DFT results

Within r2SCAN+D3(BJ), In2Ga2S3Te (P3m1) is found to have a softest optical mode frequency at q = 0 (negative if unstable) of 19.70 cm-1.
MoNiAl (No. 187) was studied in EAM (force field), where its Voigt–Reuss–Hill shear modulus equals 25.82 GPa, its modulus of elasticity (Hill average) equals 71.20 GPa, its elastic constant C$_{11}$ equals 125.4 GPa, its elastic constant C$_{12}$ equals 84.37 GPa, its elastic constant C$_{13}$ equals 62.33 GPa and its elastic constant C$_{33}$ equals 226.5 GPa.
Within GW (G₀W₀@HSE06), ScGa2Al2N5 (R3m) (+0.5% biaxial strain in the (0001) plane) is found to have a calculated E$_{gap}$ of 4.10 eV.
Within MS0, Ba$_2$ZrPbO$_6$ (No. 225) is found to have a volume of 15.4 A^3/atom.
Within optB86b-vdW, ordered Ta$_{0.25}$Nb$_{0.75}$S$_2$ (No. 12) (remark: doubtful: it includes the strain energy of another functional's geometry) is found to have a ΔE$_f$ of -1.18 eV atom⁻¹.
Within LAK, TiCu$_2$Al (No. 216) is found to have a volume of 14.0 A^3/atom. Experiment gives TiCu2Al (Fm-3m) a volume of 13.66 Å³/atom (diffraction).
Within HSE06, AlN (No. 216) (sheared by +1.2% between the [001] and [110] axes) (remark: without LO-TO splitting) is found to have a highest-frequency Γ mode without LO–TO splitting of 669 cm-1. When AlN (F-43m) is measured, the highest zone-centre phonon is 646 cm⁻¹ (film, infrared spectroscopic ellipsometry).
HgBe$_4$Se$_4$Te (No. 44) was studied in HSE06, where its volume equals 20.2 A^3/atom.
Mg3AlN3 (P4/mmm) was studied in HISS, where its near-Fermi-level density of states (DOS, window half-width ≈ 0.2 eV) equals 0.153 states/eV per atom, its elastic constant C$_{11}$ equals 239.7 GPa, its elastic constant C$_{12}$ equals 39.41 GPa, its elastic constant C$_{13}$ equals 48.80 GPa, its elastic constant C$_{33}$ equals 294.6 GPa and its elastic constant C$_{44}$ equals -77.90 GPa.
Within MVS, MgHg$_2$S$_3$ (No. 44) is found to have a calculated E$_{gap}$ of 1.72 eV.
Co2C (Pnnm) was studied in HSE06, where its near-Fermi-level density of states (DOS, window half-width ≈ 0.2 eV) equals 0.475 states/eV per atom.
bismuthinite (Bi2S3) (Pnma) was studied in r2SCAN+D3(BJ), where its volume equals 25.0 A^3/atom. Measurements on it find a volume of 25.35 Å³/atom (diffraction).
Cr3Si-type Ta$_3$Pt was studied in PET-OMAD-S (machine-learned potential), where its longitudinal wave velocity of the polycrystalline aggregate equals 4.431 km/s, its transverse acoustic velocity v$_T$ in polycrystalline form equals 2.329 km/s and its Debye temperature from elastic constants equals 302.4 K.
ZrMn2O6 (P-31m) was studied in r2SCAN+rVV10 (remark: not the ground state), where its max. atomic spin moment m$_s$ equals 2.602 μB.
SrCaS2 (R-3m) was studied in AM05, where its hole eff. mass (directional harmonic avg.) equals 0.491 m₀, its Voigt–Reuss–Hill shear modulus equals 36.90 GPa, its modulus of elasticity (Hill average) equals 90.48 GPa, its elastic constant C$_{11}$ equals 100.8 GPa and its elastic constant C$_{12}$ equals 28.28 GPa.
VRuPtAu (No. 47) ((100) biaxial strain, ε = +3%) was studied in rev-vdW-DF2, where its net spin moment equals 0.10 Bohr magnetons per atom.